Computed values

Calculations on LaRu2P2 (I4/mmm, #139) with PW91 yield a volume of 17.9 Å³ per atom. With PET-MAD-S 1.6 (machine-learned potential), we obtain for Zn4SeS3 (P-43m, #215) a volume of 20.4 Å³ per atom. Calculations on SnO2 (P3221, #154) with DFT-PBEsol yield a volume of 16.4 Å³ per atom. When SnO2 (P42/mnm) is measured, the volume is 11.91 Å³/atom (diffraction). Calculations on W2SSe3 (P2/m, #10) with PBE+D3(BJ) yield a volume of 19.3 Å³ per atom. Calculations on CdSb4 (P21/c, #14) with DFT-PBE yield a volume of 34.0 Å³ per atom. With MACE-MPA-0 (machine-learned potential), we obtain for BaLa2Cl8 (C2/m, #12) a volume of 27.8 Å³ per atom. With DFT-PBEsol, we obtain for InS (I4/mcm, #140) a volume of 24.2 Å³ per atom. Experimentally, InS (Pnnm) has a volume of 23.29 Å³/atom (diffraction). With DFT (LDA), we obtain for Pb2Si4C5Ge (Cm, #8) (remark: doubtful: a reported test of magnetic order or of stability may not show what is said of it) a volume of 16.6 Å³ per atom. With PET-MAD-S 1.6 (machine-learned potential), we obtain for WMoGeSi3 (P4mm, #99) a volume of 13.7 Å³ per atom. Calculations on TiIrO4 (I-4m2) with DFT-PBE yield a volume of 12.3 Å³ per atom. With MACE-MPA-0 (machine-learned potential), we obtain for Pb6S5Se (P-3m1, #164) a volume of 27.7 Å³ per atom. With DFT-PBE, we obtain for BaSrPb2 (Pm, #6) a volume of 40.0 Å³ per atom.